Within PET-OMat-S (machine-learned potential), ordered In0.4Ga0.4Al0.2As [R3m, #160] is found to have a B0 of 55 GPa.

Within PBE+D3(BJ), ordered W0.5Mo0.5STe [P-6m2, #187] is found to have a c44 of 26.66 GPa and a polycrystalline Poisson's ratio ν (Hill average) of 0.207.

ordered SnS0.25Se0.5Te0.25 [Pm, #6] was studied in rev-vdW-DF2, where its average volume per atom equals 28.0 Å3/atom.

GeSi2N4 [Pm, #6] (under biaxial strain of -1% in the (100) plane) was studied in PBE+D3, where its mh* (harmonic average over directions) equals 1.113 mₑ.

Within DFT (PBEsol), Zn3SeTe2 [I-4m2, #119] (ε = +2.4% along [001], all other strain components zero) (remark: doubtful) is found to have an εs of 11.8.

Within DFT (PBE), ordered InP0.5As0.5 [P-4m2, #115] (strained +6.75% in shear between [001] and [100]) (remark: without LO-TO splitting) is found to have a highest Γ-point phonon frequency of 293 1/cm.

HfGeSi2O8 [C2, #5] was studied in DFT (PBEsol) (remark: doubtful), where its average volume per atom equals 16.8 Å3/atom.

Within WC, MnPtNi6 [Fm-3m, #225] is found to have a density of states within about 0.2 eV of the Fermi energy of 1.147 states/eV per atom, a DOS spin polarization near EF of -47.80 % and a largest single-site spin moment (m_max) of 3.513 Bohr magnetons.

Within DFT (PBE), MgSnGe2Sb4 [Cm, #8] is found to have a density of states within about 0.2 eV of the Fermi energy of 0.372 states/eV per atom.

A 2D slab of NbWTe4 (εyy = +3%, other strain components zero, y in-plane and ⊥ shortest lattice vector) was studied in PW91, where its electron work function equals 4.96 eV.

Within HSE06 hybrid DFT, ZrS2 [P-3m1] is found to have a calculated min. direct gap of 2.286 eV.

Within DFT (PBEsol), PtNi3TiSi [P3m1, #156] is found to have an average volume per atom of 12.4 Å3/atom.

InGaO3 [R32, #155] was studied in r2SCAN meta-GGA, where its average volume per atom equals 11.2 Å3/atom. Experimentally, InGaO3 (P63/mmc) has a volume of 11.42 Å³/atom (diffraction).

Within PET-MAD-S 1.6 (machine-learned potential), BaBPF10 [P-62m, #189] is found to have an average volume per atom of 14.8 Å3/atom.

Within DFT (PBE), HfZrO4 [P-4m2] is found to have an electron effective mass m* of 0.88 mₑ.

ordered GaP0.25As0.75 [R3m, #160] was studied in HSE06 hybrid DFT, where its calculated min. direct gap equals 1.642 eV. In experiments on GaP0.25As0.75 (alloy, F-43m), the band gap is 1.72 eV (film, photoluminescence).